Computed values

Formula; Symmetry; Case; Functional; Volume [Å3/atom]; measured
modified spinel Co2SiO4; -; -; DFT (r2SCAN); 9.8; volume 9.87 Å³/atom (diffraction)
Hf2Mn3Si; No. 194; -; DFT (r2SCAN); 15.1; -
Ta2Nb6W; No. 2; -; DFT (r2SCAN); 17.7; -
Pb2ZrTiO6; No. 107; -; DFT (r2SCAN); 13.6; -
Mg3Au2In; Pmc21; -; DFT (r2SCAN); 19.7; -
LiZn7Ni8O16; No. 166; -; r2SCAN+U; 9.3; -
Ruddlesden-Popper Sr2HfO4; No. 139; nonmagnetic calculation; r2SCAN+rVV10; 15.1; -
TbDy; No. 187; -; DFT (r2SCAN); 32.4; -
YNbSi; No. 129; -; DFT (r2SCAN); 20.9; -
Nb3Al2; No. 127; -; DFT (r2SCAN); 17.1; -
ThFe2Al; No. 51; -; DFT (r2SCAN); 18.2; -
CsMo3S3; No. 176; -; DFT (r2SCAN); 24.3; -
Dy13Tl2; No. 2; -; DFT (r2SCAN); 30.6; -
Ce2(CN2)3; No. 12; -; DFT (r2SCAN); 14.5; -
Mg2HgZnSe4; I-42m; -; r2SCAN+rVV10; 25.7; -
PbGeF6; No. 148; -; PBE0; 17.4; -
GaAl7Ge8O28; No. 1; -; hybrid DFT (HSE06); 11.6; -
Sc2Mg2Zr; No. 139; -; DFT (r2SCAN); 23.5; -
ZrNI; R-3m; -; r2SCAN+rVV10; 21.1; -
Sr3Ni2In3; No. 63; -; DFT (r2SCAN); 26.9; -
RbBa2Sb5; Cmc21; -; r2SCAN+rVV10; 37.8; -
antifluorite Mg2Pb; -; -; DFT (r2SCAN); 26.6; volume 26.62 Å³/atom (diffraction)
Na3CuSe2; No. 167; -; r2SCAN+rVV10; 24.4; -
WAs2; No. 12; -; DFT (r2SCAN); 17.0; -